{"formula": "Sc2GaBi3", "sg": "P-6m2", "case": "-2.25% biaxial strain in the (11-20) plane", "xc": "DFT-PBEsol", "computed band gap [eV]": 0.00}
{"formula": "Ca₂CdSnF₈", "sg": "P4mm, tetragonal", "xc": "DFT (LDA)", "computed band gap [eV]": 2.08}
{"formula": "ordered PbS₀.₉Se₀.₁", "sg": "C2/m, monoclinic", "case": "+4.5% uniaxial strain along [001]", "xc": "hybrid DFT (HSE06)", "remark": "doubtful: the cell's symmetry or starting geometry may have kept it from a lower structure", "computed band gap [eV]": 0.61}
{"formula": "SnZnO2", "sg": "P4mm", "xc": "r2SCAN+rVV10", "computed band gap [eV]": 1.66}
{"formula": "ordered Mg₀.₇₅Zn₀.₂₅O", "sg": "R3̄m, rhombohedral", "xc": "DFT (r2SCAN)", "computed band gap [eV]": 4.12}
{"formula": "c-Si", "measured": "band gap = 1.12 eV (diamond cubic, 300 K, absorptance spectroscopy with Tauc analysis)", "xc": "DFT (r2SCAN)", "computed band gap [eV]": 0.79}
{"formula": "K₂RbSbCl₆", "sg": "Fm3̄m, cubic", "xc": "HSE06@PBE", "computed band gap [eV]": 4.08}
{"formula": "B5Al3N8", "sg": "P3m1", "xc": "DFT (r2SCAN)", "computed band gap [eV]": 4.53}
{"formula": "tetragonal PbVO₃", "xc": "LDA+U", "computed band gap [eV]": 1.96}
{"formula": "HfPtS₄", "sg": "P2/m, monoclinic", "xc": "PBE0@PBE", "computed band gap [eV]": 1.92}
{"formula": "MoCrS₄", "sg": "P6̄m2, hexagonal", "xc": "HSEsol", "computed band gap [eV]": 0.63}
{"formula": "GeSi₂N₄", "sg": "P2₁/m, monoclinic", "case": "-3% biaxial strain in the (001) plane, other dimensions held", "xc": "PBE0@PBE", "computed band gap [eV]": 6.28}
{"formula": "ordered Al₀.₂₅Ga₀.₇₅P", "sg": "P4̄3m, cubic", "case": "-3% biaxial strain in the (001) plane", "xc": "HSE06@PBE", "computed band gap [eV]": 1.94}
{"formula": "rock-salt BaTe", "xc": "HSE06@PBE", "computed band gap [eV]": 2.12}
{"formula": "ordered Ge₀.₇₅Si₀.₂₅O₂", "sg": "P2, monoclinic", "xc": "HSE06@PBE", "computed band gap [eV]": 4.38}
{"formula": "TiTa₂NbAl₁₂", "sg": "Pmmm, orthorhombic", "case": "+4.5% shear strain between [010] and [001]", "xc": "DFT-PBE", "computed band gap [eV]": 0.00}
{"formula": "TlBiS₂", "sg": "R3̄m, rhombohedral", "measured": "band gap = 0.4 eV", "xc": "HSE06@PBE", "computed band gap [eV]": 0.88}
{"formula": "ordered AlP₀.₅As₀.₅", "sg": "P4̄m2, tetragonal", "case": "+3% shear strain between [100] and [001]", "xc": "DFT-PBEsol", "computed band gap [eV]": 1.03}
{"formula": "Sr2MgWO6", "sg": "I4/m", "case": "+1.6% uniaxial strain along [001], other dimensions held", "measured": "unstrained Sr2MgWO6 (I4/m): optical gap = 3.6 eV (onset of absorption, approximate)", "xc": "DFT (r2SCAN)", "computed band gap [eV]": 3.32}
{"formula": "ordered Hf₀.₅Zr₀.₅TaTe₄", "sg": "P2/m, monoclinic", "case": "-1.2% uniaxial strain along [010]", "xc": "PBE+D3(BJ)", "computed band gap [eV]": 0.00}
{"formula": "Ni₂ZnC", "sg": "Fm3̄m, cubic", "xc": "DFT-PBEsol", "computed band gap [eV]": 0.00}
{"formula": "1T-TaSe2", "sg": "P-3m1", "case": "+2% biaxial strain in the (0001) plane, other dimensions held", "measured": "unstrained TaSe2 (2H, P63/mmc): band gap = 0 eV (a metal, no gap)", "xc": "DFT (LDA)", "computed band gap [eV]": 0.00}
{"formula": "PtNi₂", "sg": "Immm, orthorhombic", "case": "-3% uniaxial strain along [100]", "xc": "DFT (r2SCAN)", "computed band gap [eV]": 0.00}
{"formula": "SSeI4", "sg": "Cmmm", "case": "at 2 GPa", "xc": "PBE0@PBE", "computed band gap [eV]": 1.64}
{"formula": "ScZnInO₄", "sg": "R3m, rhombohedral", "xc": "AM05", "computed band gap [eV]": 1.90}
{"formula": "2H-CuScO₂", "measured": "CuScO2 (phase not stated): optical gap = 3.3 eV", "xc": "GW (G0W0 from PBE)", "computed band gap [eV]": 3.49}
{"formula": "K₂TeO₃", "sg": "P3̄, trigonal", "case": "-1.5% biaxial strain in the (0001) plane", "xc": "HSE06@PBE", "computed band gap [eV]": 4.73}
{"formula": "CuAlAsBr", "sg": "I2₁2₁2₁, orthorhombic", "case": "+1.6% biaxial strain in the (001) plane, other dimensions held", "xc": "DFT-PBE", "computed band gap [eV]": 1.08}
{"formula": "K₂CuAs", "sg": "Cmcm, orthorhombic", "xc": "DFT-PBE", "computed band gap [eV]": 1.01}
{"formula": "CaFeCoP₂", "sg": "I4̄m2, tetragonal", "case": "on the lattice of CaFeCoAs2", "xc": "DFT (r2SCAN)", "computed band gap [eV]": 0.00}
{"formula": "Ga8Se7S", "sg": "P3m1", "case": "-3.6% biaxial strain in the (0001) plane", "xc": "HSE06@PBE", "computed band gap [eV]": 2.05}
{"formula": "Ba₈P₄OH₂", "sg": "I4/mmm, tetragonal", "xc": "hybrid DFT (HSE06)", "computed band gap [eV]": 1.24}